Calculations on W3ReS6Se2 [P3m1] with PBE+D3(BJ) yield an atomic volume of 18 Å3/atom. With DFT (PBE), we obtain for Cr3FeSi4 [R3, no. 146] an atomic volume of 12 Å3/atom. With DFT (PBE), we obtain for TbCo4Al8 [I4/mmm, no. 139] an atomic volume of 14 Å3/atom. With rigid-ion Morse (force field), we obtain for Mg4ZnO5 [I4/m, no. 87] (-2% biaxial strain parallel to (001)) an atomic volume of 9 Å3/atom. Calculations on Ge3Si3N8 [Imm2] (+0.75% biaxial strain in the (100) plane) with MACE-MPA-0 (machine-learned potential) yield an atomic volume of 9 Å3/atom. With PET-OMat-S (machine-learned potential), we obtain for Ag2In [P6_3/mmc, no. 194] an atomic volume of 20 Å3/atom. With DFT (PBEsol), we obtain for TaWN2 [Pmm2, no. 25] (Pmm2-ordered, unlike-pair fraction 50%) an atomic volume of 10 Å3/atom. Calculations on TaNbO5 [C2/m, no. 12] (C2/m-ordered, unlike-pair fraction 100%) with r2SCAN meta-GGA yield an atomic volume of 17 Å3/atom. Calculations on wurtzite aluminum antimonide with SevenNet-l3i5 (machine-learned potential) yield an atomic volume of 30 Å3/atom. When AlSb (F-43m) is measured, the volume is 28.86 Å³/atom (diffraction). With PET-OMat-S (machine-learned potential), we obtain for Al4Cr3C6 [R-3m, no. 166] an atomic volume of 10 Å3/atom. Calculations on Pt5PdGe2Si [Amm2] with DFT (PBE) yield an atomic volume of 16 Å3/atom. With DFT (PBE), we obtain for Na2LiSc3S6 [P2/m] (at 20 GPa) an atomic volume of 15 Å3/atom.